{"formula": "Ti2CoIn", "sg": "P-1", "xc": "DFT-r2SCAN", "cell parameter a [Å]": 3.088, "b-axis lattice constant [Å]": 6.469, "lattice constant c [Å]": 6.933}
{"formula": "La2SiO5 (lanthanum oxyorthosilicate)", "sg": "P21/c", "case": "Lu incorporated on the La sublattice (8-fold site), site fraction 1/8", "xc": "DFT-HSE06", "cell parameter a [Å]": 9.166, "b-axis lattice constant [Å]": 7.714, "lattice constant c [Å]": 6.902, "mean distance between the dopant and its 8 nearest neighbours [Å]": 2.420, "volume change per atom [%]": -1.888}
{"formula": "Zn2PBr", "sg": "I-42d", "case": "Si substituting for P, 1 in 10", "xc": "DFT-r2SCAN", "cell parameter a [Å]": 5.706, "lattice constant c [Å]": 11.60, "mean distance between the dopant and its 4 nearest neighbours [Å]": 2.343, "volume change per atom [%]": 0.736}
{"formula": "CsVO3 (cesium metavanadate)", "sg": "Pbcm", "measured": "a = 5.393, b = 12.249, c = 5.786 Å (diffraction, on the paper's own axes)", "xc": "DFT-r2SCAN", "cell parameter a [Å]": 5.463, "b-axis lattice constant [Å]": 12.29, "lattice constant c [Å]": 5.785, "crystallographic density D_x [g/cc]": 3.966, "average nearest-neighbor distance [Å]": 1.970, "minimum interatomic distance [Å]": 1.643}
{"formula": "InGaZnO4", "sg": "R3m", "case": "Zr substituting for Zn, 1 in 7", "xc": "DFT-r2SCAN", "cell parameter a [Å]": 3.332, "lattice constant c [Å]": 26.16, "mean distance between the dopant and its 4 nearest neighbours [Å]": 1.999, "volume change per atom [%]": 2.849}
{"formula": "FeCo2PtNi4", "sg": "P4/mmm", "case": "Ag incorporated on the Pt sublattice, site fraction 1/4", "xc": "DFT-r2SCAN", "cell parameter a [Å]": 5.050, "lattice constant c [Å]": 3.614, "mean distance between the dopant and its 12 nearest neighbours [Å]": 2.575, "volume change per atom [%]": 0.158}
{"formula": "Rb4PbBr6", "sg": "R-3c", "case": "Ga incorporated on the Pb sublattice, site fraction 1/4", "xc": "DFT-HSE06", "cell parameter a [Å]": 13.46, "lattice constant c [Å]": 16.62, "mean distance between the dopant and its 6 nearest neighbours [Å]": 2.805, "volume change per atom [%]": -1.407}
{"formula": "Y3Sc5N8", "sg": "Cm", "xc": "DFT-r2SCAN", "cell parameter a [Å]": 21.58, "b-axis lattice constant [Å]": 3.291, "lattice constant c [Å]": 5.704}
{"formula": "YLu2TaO7", "sg": "Cmcm", "case": "Hf substituting for Lu, 1 in 8", "xc": "DFT-r2SCAN", "cell parameter a [Å]": 7.355, "b-axis lattice constant [Å]": 10.34, "lattice constant c [Å]": 7.314, "mean distance between the dopant and its 7 nearest neighbours [Å]": 2.155, "volume change per atom [%]": -0.941}
{"formula": "IrBiSb", "sg": "P21/c", "xc": "DFT-r2SCAN", "cell parameter a [Å]": 6.805, "b-axis lattice constant [Å]": 6.715, "lattice constant c [Å]": 6.877, "crystallographic density D_x [g/cc]": 12.19, "average nearest-neighbor distance [Å]": 2.670, "conventional unit-cell parameter β [deg]": 115.0}
{"formula": "Ruddlesden–Popper Ca3Mn2O7", "sg": "Cmc21", "case": "Al incorporated on the Mn sublattice, with 25% aluminum", "xc": "DFT-r2SCAN", "remark": "not the ground state; doubtful", "cell parameter a [Å]": 19.25}
{"formula": "La2MnIr3", "sg": "R-3m", "case": "Ru incorporated on the Ir sublattice, site fraction 1/12", "xc": "DFT-r2SCAN", "cell parameter a [Å]": 5.649, "lattice constant c [Å]": 12.43, "mean distance between the dopant and its 12 nearest neighbours [Å]": 2.961, "volume change per atom [%]": -0.061}
{"formula": "MoGeO4", "sg": "I41md", "xc": "DFT-r2SCAN", "cell parameter a [Å]": 6.395, "lattice constant c [Å]": 6.098}
{"formula": "In2GaAsSb2", "sg": "I-4m2", "case": "Pb substituting for In, 1 in 10", "xc": "DFT-r2SCAN", "cell parameter a [Å]": 4.446, "lattice constant c [Å]": 18.99, "mean distance between the dopant and its 4 nearest neighbours [Å]": 2.861, "volume change per atom [%]": 1.368}
{"formula": "MnHfF6", "sg": "Fm-3m", "case": "Y incorporated on the Hf sublattice, site fraction 1/4", "xc": "DFT-r2SCAN", "cell parameter a [Å]": 8.201, "mean distance between the dopant and its 6 nearest neighbours [Å]": 2.166, "volume change per atom [%]": -0.307}
{"formula": "ZrTi4N2", "sg": "R-3m", "xc": "DFT-r2SCAN", "cell parameter a [Å]": 3.005, "lattice constant c [Å]": 37.32}